1. Pt4Pb in I4/m: vdW-DF-cx volume 16.9 A^3/atom
2. Ga2PN in P4/mmm: GAM volume 13.8 A^3/atom
3. B3AlP2As2 in R3m: r2SCAN volume 14.7 A^3/atom
4. Tl2PbI4 in C2/m: PBE0 volume 44.9 A^3/atom
5. CsBeAs in P4/nmm: r2SCAN volume 26.0 A^3/atom
6. Hf3TiMo2Pt2 in I4mm: MACE-MPA-0 (machine-learned potential) volume 17.6 A^3/atom
7. Al2InGaPSb3 in Amm2: PBEsol volume 28.0 A^3/atom
8. In4As3P in Cm: LDA volume 26.9 A^3/atom
9. NbAsS in Immm, -3% uniaxial strain along [001]: r2SCAN volume 17.5 A^3/atom
10. BaCa5Si2O2 in Imm2: PET-OMAD-S (machine-learned potential) volume 22.0 A^3/atom
11. ZrNiAl-type YPdAl: r2SCAN volume 19.8 A^3/atom
12. Zr3S3SeTe2 in Cm, (001) in-plane biaxial strain of +1.5%: optPBE-vdW volume 28.0 A^3/atom
13. KNa2P in Pmmn: PBEsol volume 27.5 A^3/atom
14. Te2Se in R3m, (0001) in-plane biaxial strain of -1.2%: PET-OMAD-S+D3(BJ) (machine-learned potential) volume 26.7 A^3/atom
15. SrY2Te4 in P2/m: r2SCAN volume 37.1 A^3/atom
16. rock-salt PbTe in Fm-3m: SG4 volume 33.1 A^3/atom; vs observed: volume = 29.18 Å³/atom (diffraction)
17. BaAu2BP in I4mm: PBEsol volume 22.0 A^3/atom
18. Sc2Al3AgSe8 in Imm2: r2SCAN+D3(BJ)-ATM volume 23.0 A^3/atom
19. hafnium oxide in P4_2/nmc, uniaxially strained by -1% along [110]: r2SCAN volume 11.0 A^3/atom; vs observed: unstrained HfO2 (P21/c): volume = 11.53 Å³/atom (diffraction)
20. SnSSe in I2_12_12_1: HSE06 volume 31.7 A^3/atom
21. Ga2Al3O8 in C2/m: HSE06 volume 9.7 A^3/atom
22. Hf3Cu2Zn in P4/mmm: HSE06 volume 17.4 A^3/atom
23. Cd4Zn3S6Se in R3m, under 1 GPa: r2SCAN volume 22.9 A^3/atom
24. ordered PbSi0.5Ge1.5 in P3m1: r2SCAN volume 28.1 A^3/atom